Computed values

Within DFT-r2SCAN, SnSi5Ge6 (Pm) (+1.6% uniaxial strain along [100]) is found to have a directional harmonic mean hole mass ⟨1/m_h*⟩⁻¹ of 0.137 m0, an energy relative to the unstrained structure of 2.486 meV atom⁻¹ and a uniaxial stress (tension positive) of 2.280 GPa.
Pt4AgZnIn2 (P4/mmm) was studied in PW91 (remark: doubtful: it includes the strain energy of another functional's geometry), where its ΔH_f equals -0.33 eV atom⁻¹.
HfZr2O6 (C2) (+1.2% uniaxial strain along [100]) was studied in PBE0@PBE (remark: doubtful: the pseudopotential, basis or grid may have caused an error), where its calculated E_g^dir equals 6.958 eV.
Within HSE06@PBE, NaNO3 (R3m) (lattice fixed to that of AgNO3) is found to have a calculated E_g of 4.72 eV.
Pb2Sn2Se3Te3 (Cm) was studied in r2SCAN+rVV10 (remark: doubtful: it includes the strain energy of another functional's geometry), where its ΔH_f equals -0.30 eV atom⁻¹.
Within DFT-PBE, alpha-quartz SiO2 (P3221) is found to have an a of 5.029 Å, a cell length c of 5.518 Å, a crystal density of 2.476 g/cm^3, a mean nearest-neighbour (NN) spacing of 1.625 Å, a d_min(Si–first shell) of 1.625 Å and a largest Si–ligand distance in the first coordination shell of 1.628 Å. Experiment gives SiO2 (P3221) a = 4.91, c = 5.41 Å (quartz, powder, natural mineral in iron ore, XRD Rietveld refinement) and a density of 2.65 g/cm³ (α-quartz (low quartz)).
Ni3PdSi4 (Pm) (uniaxial strain ∥ [010]: +1.2%) was studied in DFT-PBEsol, where its largest Si–ligand distance in the first coordination shell equals 2.767 Å and its mean transverse normal strain equals -0.483 %.
MnFe2Ni9 (P-3m1) ((0001)-plane biaxial strain: +1.5%) was studied in MEAM (force field), where its cell volume per atom equals 11.5 Å^3/atom.
Within DFT-r2SCAN, PbCaHfZrO6 (F-43m) is found to have a crystal density of 7.293 g/cm^3, a mean nearest-neighbour (NN) spacing of 2.222 Å, an a of 8.234 Å and an average Pb-site bond length (12 nearest neighbors) of 2.911 Å.
Within r2SCAN+rVV10, PdAu (R-3m) ((10-10)-plane biaxial strain: -0.5%) is found to have a DOS within ~0.2 eV of E_F of 0.578 states/eV per atom, a mean Fermi velocity ⟨v_F⟩ of 5.492 10⁵ m/s, an energy relative to the unstrained structure of 0.593 meV atom⁻¹ and a half-trace of the in-plane stress tensor (compression negative) of -1.172 GPa.
Within DFT-PBE, Ga2NAs (R3m) (strained +1.5% in shear between [11-20] and [0001]) is found to have a mean nearest-neighbour (NN) spacing of 2.113 Å, a d_min(As–first shell) of 2.363 Å and a largest As–ligand distance in the first coordination shell of 2.485 Å.
ScAlN2 (P3m1) was studied in DFT-PBE, where its cell volume per atom equals 12.6 Å^3/atom.
ordered Ga0.6Al0.4N (I-4m2) was studied in DFT (LDA) (remark: doubtful: it includes the strain energy of another functional's geometry), where its ΔH_f equals -1.18 eV atom⁻¹.
Within PBE+D3(BJ), α-BeI2 is found to have a crystal density of 4.383 g/cm^3, a mean nearest-neighbour (NN) spacing of 2.414 Å, an a of 5.933 Å, a b-axis length of 11.26 Å, a cell length c of 5.960 Å and an average I-site bond length (2 nearest neighbors) of 2.414 Å. As measured, BeI2 (Ibam) has a density of 4.325 g/cm³ (orthorhombic, 298 K) and a = 6.025, b = 11.316, c = 6.035 Å (diffraction, on the paper's own axes).
Within PET-OMat-S (machine-learned potential), Pt2Al9 (P21/c) (remark: without LO-TO splitting) is found to have a maximum zone-center phonon frequency (no LO-TO splitting) of 416 cm-1.
ThAu (Cmcm) ((001)-plane biaxial strain: +1.5%) was studied in DFT-r2SCAN, where its DOS within ~0.2 eV of E_F equals 1.046 states/eV per atom, its mean Fermi velocity ⟨v_F⟩ equals 3.389 10⁵ m/s, its energy relative to the unstrained structure equals 3.800 meV atom⁻¹ and its half-trace of the in-plane stress tensor (compression negative) equals 1.551 GPa.